First-principles data

| Crystal | Symmetry | Case | Method | Remark | Result | measured |
|---|---|---|---|---|---|---|
| Mo4S7Se | No. 8 | - | optPBE-vdW | - | directional harmonic mean hole mass ⟨1/m_h*⟩⁻¹ 0.887 m_0 | - |
| Sn2S3Se | Ima2 | - | GLLB-SC | - | calculated min. direct gap 1.804 eV | - |
| AgGaI4 (silver gallium iodide) | No. 82 | under 3 GPa | r²SCAN+D3(BJ)-ATM | without LO-TO splitting | top zone-centre optical mode 228 cm⁻¹ | - |
| CdZn2Te3 (cadmium zinc telluride) | No. 157 | - | DFT (PBEsol) | - | directional harmonic mean hole mass ⟨1/m_h*⟩⁻¹ 0.199 m_0; Hill-averaged shear modulus G_H 19.41 GPa; Hill Young's modulus E_H 51.10 GPa; elastic constant C11 73.17 GPa; elastic constant C12 35.46 GPa | - |
| 2-MnP4 | P-1 | -2% biaxial strain in the (010) plane | r2SCAN meta-GGA | - | lowest zone-center optical phonon frequency (negative if imaginary) 172.4 cm⁻¹ | - |
| NbWAu2 intermetallic | No. 47 | - | DFT (PBEsol) | - | electronic density of states near the Fermi level (within about 0.2 eV) 0.860 states/eV per atom; ⟨v_F⟩ 4.489 10⁵ m/s; Hill-averaged shear modulus G_H 79.51 GPa; Hill Young's modulus E_H 214.0 GPa; Drude ħω_p (rms average over x, y and z) 6.449 eV; direction-averaged ρλ 7.096 10⁻¹⁶ Ω m² | - |
| Si | No. 206 | (001) biaxial strain, ε = -1.6% | GFN1-xTB (tight binding) | - | strain energy 4.986 meV per atom; average in-plane stress (σ_xx + σ_yy)/2 (tensile > 0) -2.603 GPa | - |
| YGaO2Se | No. 99 | - | DFT-LDA | - | atomic volume 15.9 Å^3/atom | - |
| NiSn intermetallic | No. 194 | uniaxial strain ∥ [0001]: +1.5%, transverse dimensions constant | HSEsol | - | calculated band gap 0.00 eV | - |
| SrB2PtO6 | R-3 | at 6 GPa | r2SCAN meta-GGA | - | lowest zone-center optical phonon frequency (negative if imaginary) 127.8 cm⁻¹; direction-averaged optical dielectric constant 4.095; mean long-wavelength refractive index 2.023; linear birefringence (e-ray index minus o-ray index) -0.342 | - |
| MgVO3 (magnesium vanadium oxide) | No. 63 | under uniaxial strain of -1% in the [001] direction | rSCAN | - | calculated band gap 1.77 eV | - |
| NiSn4 intermetallic | No. 139 | (001) biaxial strain, ε = +1.2% | DFT (PBEsol) | - | lowest zone-center optical phonon frequency (negative if imaginary) 22.91 cm⁻¹ | - |
| SrGa4O7 (strontium gallium oxide) | No. 15 | under uniaxial strain of +1.5% in the [010] direction | DFT (PBEsol) | - | strain energy 1.139 meV per atom; applied uniaxial stress (σ > 0 for tension) 1.742 GPa | - |
| AuRhCu2 intermetallic | No. 123 | - | DFT-LDA | doubtful: it relaxed to a cell whose proportions differ from the given one's by over 8% | atomic volume 13.0 Å^3/atom | - |
| Mg3Hg2Te5 (magnesium mercury telluride) | No. 160 | - | N12 | - | electron effective mass 0.06 m_0 | - |
| TiIrPtAu intermetallic | No. 47 | - | PBEsol+DMFT | - | maximum dynamically screened moment of a d shell in the paramagnetic state 0.101 Bohr magnetons; largest instantaneous d-shell magnetic moment 1.565 Bohr magnetons; m*/m_band 1.101 | - |
| MgZn4SeTe4 | No. 44 | - | r2SCAN meta-GGA | - | electron effective mass 0.13 m_0 | - |
| GaAl2Sb3 (gallium aluminum antimonide) | No. 119 | under 1 GPa | MS0 | - | calculated min. direct gap 1.065 eV | - |
| Ga4P2AsSb | No. 156 | - | PET-OMat-S (machine-learned potential) | - | lowest zone-center optical phonon frequency (negative if imaginary) 38.45 cm⁻¹; average κ_L at 300 K 14.22 W/m·K; phonon thermal conductivity perpendicular to the c-axis at 300 K 16.42 W/m·K; κ_ph ∥ c at 300 K 9.812 W/m·K; mean phonon thermal conductivity κ_ph at 300 K, excluding phonon-isotope scattering 14.49 W/m·K | - |
| cubic MnZrF6 | No. 225 | - | r2SCAN meta-GGA | - | magnetization M 0.62 μB/atom | - |
| IrCuGa4 | I422 | - | r2SCAN meta-GGA | - | bulk resistivity at room temperature 38.2 micro-ohm cm | - |
| HfTeSe | No. 12 | - | optB88-vdW | - | electronic density of states near the Fermi level (within about 0.2 eV) 0.078 states/eV per atom | - |
| Cu6In2N (copper indium nitride) | No. 225 | - | HSEsol | doubtful | electronic density of states near the Fermi level (within about 0.2 eV) 0.278 states/eV per atom | - |
| W2B (tungsten boride) | No. 140 | (110) biaxial strain, ε = +1.5% | PET-OMAD-S (machine-learned potential) | - | atomic volume 12.4 Å^3/atom | unstrained W2B (I4/mcm): volume 12.26 Å³/atom (diffraction) |